First-principles data

According to DFT (r2SCAN), Y4Ge (space group P21/c) has a calculated band gap of 0.00 eV.

At the hybrid DFT (HSE06) level, Cs2Pt4Zn3 (space group Ibam) shows a calculated band gap of 0.00 eV.

At the hybrid DFT (HSE06) level, SnP2O7 (space group R-3) shows a calculated band gap of 6.26 eV.

At the r2SCAN+U+rVV10 level, Y2BiNiO6 (space group P21/c) shows a calculated band gap of 1.99 eV.

According to GW (G0W0 from r2SCAN), Na4MgIn2TiS8 (space group C2/m) has a calculated band gap of 2.26 eV.

According to DFT (r2SCAN), Ba3Cu2Ga (space group P-3m1) has a calculated band gap of 0.00 eV.

According to r2SCAN+rVV10, B8 MgTe has a calculated band gap of 0.00 eV. In experiments on MgTe (F-43m), the band gap is 3.67 eV (2 K).

According to DFT (PBEsol), SmCr2Si2 (space group I4/mmm) (remark: 4f levels left out) has a calculated band gap of 0.00 eV.

At the DFT (r2SCAN) level, Ta4FeSi (space group P4/mcc) shows a calculated band gap of 0.00 eV.

According to DFT (r2SCAN), Li5CaF7 (space group Cmcm) has a calculated band gap of 7.88 eV.

According to r2SCAN+rVV10, bixbyite-type Bi2O3 has a calculated band gap of 2.06 eV. Experimentally, Bi2O3 (α, monoclinic, P21/c) has a band gap of 2.8 eV.

According to hybrid DFT (HSE06), Sr2IrO5 (space group Pna2_1) has a calculated band gap of 2.04 eV.